Computed values

We ran DFT-r2SCAN on Cs$_{2}$CuPdO$_{4}$ (space group Amm2) and found that its formation energy per atom is -1.01 eV per atom.
When C$_{12}$H$_{11}$Br$_{2}$CuN$_{3}$ (space group P2$_{1}$) is calculated with r2SCAN+rVV10, the formation energy per atom is -0.02 eV per atom.
When Cu4Au3Zn2 (space group P-1) is calculated with DFT-r2SCAN, the formation energy per atom is -0.11 eV per atom.
When Ni$_{3}$Sb$_{2}$Te$_{2}$ (space group C2/m) is calculated with DFT-r2SCAN, the formation energy per atom is -0.21 eV per atom.
We ran DFT-r2SCAN on Fe5Rh6Zn (space group Immm) and found that its formation energy per atom is -0.30 eV per atom.
We ran r2SCAN+U on Rb2NaU2O7 (space group Cmcm) and found that its formation energy per atom is -2.88 eV per atom.
When TaCoIrAl (space group F$\bar{4}$3m) is calculated with DFT-r2SCAN, the formation energy per atom is -0.71 eV per atom.
When MgZr$_{2}$Au (space group P4mm) is calculated with DFT-r2SCAN, the formation energy per atom is -0.34 eV per atom.
We ran DFT-r2SCAN on BaCuO2Cl (space group Cmcm) and found that its formation energy per atom is -1.93 eV per atom.
When ErPt (Pnma) is measured, the formation enthalpy is -237 kJ/mol (powder, direct synthesis calorimetry). We ran DFT-r2SCAN on ErPt (space group Pnma) and found that its formation energy per atom is -1.44 eV per atom.
We ran r2SCAN+rVV10 on Sr$_{5}$As$_{2}$OS (space group P4/mmm) and found that its formation energy per atom is -1.95 eV per atom.
We ran r2SCAN+rVV10 on TlGe3Br7 (space group C2/m) and found that its formation energy per atom is -0.57 eV per atom.
When Cs$_{2}$PaMo$_{3}$O$_{12}$ (space group R$\bar{3}$m) is calculated with DFT-r2SCAN, the formation energy per atom is -2.48 eV per atom.
We ran DFT-r2SCAN on TiRh$_{2}$Zn (space group Fm$\bar{3}$m) and found that its formation energy per atom is -0.86 eV per atom.
When RhPd$_{4}$Au (space group C2/m) is calculated with DFT-r2SCAN, the formation energy per atom is 0.03 eV per atom.
When NaLi$_{2}$Mn(CO$_{3}$)(PO$_{4}$) (space group P$\bar{1}$) is calculated with r2SCAN+U, the formation energy per atom is -2.30 eV per atom.